Computed values

DFT-PBEsol run on Al-Cu compound Al2Cu [P-3m1] finished: volume = 14.4 Å³ per atom [lab value: Al2Cu (I4/mcm): volume 14.96 Å³/atom (diffraction)]
SCAN run on β-lead dioxide [P42/mnm], +1.6% uniaxial strain along [110] finished: volume = 14.5 Å³ per atom [lab value: unstrained PbO2 (P42/mnm): volume 13.88 Å³/atom (diffraction)]